Computed values

Crystal & Space group & System & Functional & Remark & Result & expt. \\
\hline
FePd & R-3m, No. 166 & - & PW91 & - & average volume per atom 13.9 A^3/atom & - \\
AlOCl & Pmmn, No. 59 & uniaxial strain ∥ [100]: +2%, transverse dimensions constant & PBE+D3(BJ) & without LO-TO splitting & highest phonon wavenumber at q = 0 (without LO–TO splitting) 783 cm-1 & - \\
Sn3Pb5Si4 & P3m1, No. 156 & - & LDA & - & electronic density of states near the Fermi level (within about 0.4 eV) 0.433 states/eV per atom & - \\
Pb2HgSn2Te5 & P4mm, No. 99 & (001) in-plane biaxial strain of +1% & PET-OMAD-S (machine-learned potential) & - & strain-induced change in total energy 1.792 meV atom⁻¹; average of the two in-plane principal stresses (tension taken as positive) 0.958 GPa & - \\
SnSSe & R3m, No. 160 & - & r²SCAN & - & average volume per atom 25.4 A^3/atom & - \\
FeSi-type RuSi & - & - & AM05 & - & compression modulus 238 GPa & - \\
Pb2HfZrO6 & P4/mmm & - & WC & - & average volume per atom 14.2 A^3/atom & - \\
Sn2HfSiO8 & C2 & - & MACE-MPA-0+D3(BJ) (machine-learned potential) & - & min. optical phonon freq. at Γ (imag. as negative) 47.91 cm-1 & - \\
La2YMn2O7 & Cmcm, No. 63 & - & r²SCAN & - & calculated E_g sampled on the k-grid (possibly larger than the full-zone gap, set to 0 when less than 0.1 eV) 0.00 eV & - \\
VWC2 & Pmm2, No. 25 & - & SCAN & - & electronic density of states near the Fermi level (within about 0.2 eV) 0.726 states/eV per atom; avg. Fermi velocity v_F 3.044 10⁵ m/s & - \\
Pb2InTaO6 & I4/m & - & LAK & - & electron band mass 0.33 m0 & - \\
K2AuAs & Cmcm, No. 63 & - & PBE & doubtful & reciprocal of the direction-averaged inverse hole effective mass 1.466 m0 & - \\
2H-ZnS & - & - & PET-OMat-S (machine-learned potential) & - & average volume per atom 20.2 A^3/atom & volume = 19.81 Å³/atom (diffraction) \\
Ni & Fm-3m & - & PBEsol & - & cell length a 3.465 Å & a = 3.52 Å (cubic, 300 K) \\
fluorite MgF2 & Fm-3m, No. 225 & - & vdW-DF-cx & - & min. optical phonon freq. at Γ (imag. as negative) 290.8 cm-1 & - \\
CaF2-type CoSi2 & - & (111) in-plane biaxial strain of -2.25% & GFN1-xTB (tight binding) & - & min. optical phonon freq. at Γ (imag. as negative) 317.7 cm-1 & - \\
Co3Te4 & Fd-3m, No. 227 & - & PW91 & - & electronic density of states near the Fermi level (within about 0.4 eV) 0.709 states/eV per atom & - \\
wurtzite BeTe & P63mc & - & GW (G₀W₀@PBE) & - & calculated direct band gap 3.725 eV & BeTe (zinc blende, F-43m): smallest direct gap = 4.1 eV (300 K, optical reflection) \\
Mn2PCl & P4mm, No. 99 & - & rev-vdW-DF2 & doubtful & electronic density of states near the Fermi level (within about 0.4 eV) 0.456 states/eV per atom & - \\
Al3P2As & P3m1 & - & LDA & - & min. optical phonon freq. at Γ (imag. as negative) 75.66 cm-1; mean electronic dielectric constant ε_∞ 8.689 & - \\
Hf2Zr2C3N & R-3m, No. 166 & (10-10) in-plane biaxial strain of +0.8% & PET-OMat-S (machine-learned potential) & - & average volume per atom 12.7 A^3/atom & - \\
GeWO5 & I4mm, No. 107 & external pressure of 20 GPa & PBEsol & - & cell length a 5.010 Å; unit-cell parameter c 7.864 Å; ρ 5.662 g cm⁻³; average nearest-neighbor distance ⟨d_NN⟩ 1.741 Å; ⟨d_NN⟩ (Ge site, 5-fold coordination) 1.747 Å & - \\
ordered MnS0.5Se0.5 & P-6m2, No. 187 & - & PBEsol & - & total magnetic moment per atom 0.00 μ_B/atom & - \\
V3Fe3Sn2 & P-6m2, No. 187 & - & PBE & - & total magnetic moment per atom 0.69 μ_B/atom & - \\